| compound | space group | system | expt. | theory | remark | energy of formation [eV/atom] |
|---|---|---|---|---|---|---|
| Ba₄Pd₄Li₃CdZn₄ | R3m | - | - | PET-OMat-S (machine-learned potential) | - | -0.41 |
| C₈H₁₈As₂O₄ | C2/m | - | - | LDA | doubtful: it includes the strain energy of another functional's geometry | -0.41 |
| SnZn₄Se₅ | I4̄m2 | - | - | r²SCAN | - | -0.66 |
| AuPbTeF | P4/nmm | - | - | SevenNet-l3i5 (machine-learned potential) | - | -0.92 |
| NbC | P63/mmc | - | NbC (Fm-3m): formation enthalpy -140.45 kJ/mol, or -0.72782 eV/atom (298 K) | OFR2 | - | -0.69 |
| BaYLiSSe2 | Cmcm | - | - | AM05 | doubtful: it includes the strain energy of another functional's geometry | -1.99 |
| SnSiO₄ | P312 | P312 order with 88% unlike pairs | - | rSCAN | doubtful: it includes the strain energy of another functional's geometry | -2.23 |
| MgZnAl4Se8 | R3m | - | - | MACE-MPA-0 (machine-learned potential) | - | -0.82 |
| SrScAgTe₃ | P2₁/m | - | - | GGA-PBEsol | - | -1.13 |
| Ru5InAl4 | P4/mmm | - | - | GGA-PBEsol | - | -0.47 |
| MgSb₂O₆ | P4̄2₁m | - | MgSb2O6 (P42/mnm): formation enthalpy -1733 kJ/mol, or -1.996 eV per atom (at 298 K, from the Gibbs energy and entropy) | LDA | doubtful: it includes the strain energy of another functional's geometry | -1.99 |
| Y₂Co₂In | Immm | - | - | GGA-PBEsol | - | -0.34 |
| WMnSe₄ | C2/m | - | - | SOGGA | doubtful: it includes the strain energy of another functional's geometry | -0.33 |
| MgMnRhPt | F4̄3m | - | - | LDA | - | -0.33 |
| 1T-Gd₂CCl₂ | - | - | - | PET-OMat-S+D3(BJ) (machine-learned potential) | - | -1.68 |
| InNbCN | P6̄m2 | - | - | TPSS | doubtful: it includes the strain energy of another functional's geometry | 0.08 |
| Mg3ZnSeS2Te | Fmm2 | - | - | GGA-PBEsol | - | -1.06 |
| HfNb₂WC₃ | R3m | - | - | SOGGA11 | - | -0.81 |
| Ba2Bi2S7 | Imma | - | - | GGA-PBEsol | - | -0.79 |
| Mg₄RhCd₂Ag | R3̄m | - | - | r²SCAN | - | -0.24 |
| PrNiP | P63/mmc | - | - | GGA-PBE | - | -1.14 |
| LiMgLa2Rh2Si4 | C222 | - | - | r2SCAN+rVV10 | doubtful: it includes the strain energy of another functional's geometry | -0.77 |
| Pd₃Si₄ | C2/m | - | - | GGA-PBEsol | - | -0.41 |
| CrPt₂Ag | P4/mmm | - | - | GGA-PBEsol | - | -0.19 |
| Mo₄Ag₃O₁₂ | Im3̄ | - | - | HSE | doubtful: it includes the strain energy of another functional's geometry | -1.46 |
| CsRbNiBr₅ | Imm2 | - | - | GGA-PBEsol | - | -1.20 |
| Rb₂LaInO₄ | P2/m | - | - | r²SCAN | - | -2.26 |
| Li₂CaMgBr₆ | R3 | - | - | GGA-PBEsol | - | -1.80 |
| Sr₂Zn₂SiGe | P6̄m2 | - | - | GGA-PBEsol | - | -0.50 |
| HfTa₂W₈ | C2/m | - | - | r2SCAN+SOC | doubtful: it includes the strain energy of another functional's geometry | -0.03 |
| BeCdHgTe₃ | P3m1 | - | - | SCAN | doubtful: it includes the strain energy of another functional's geometry | -0.29 |
| NaBrF | I4/mmm | - | - | SCAN | doubtful: it includes the strain energy of another functional's geometry | -1.91 |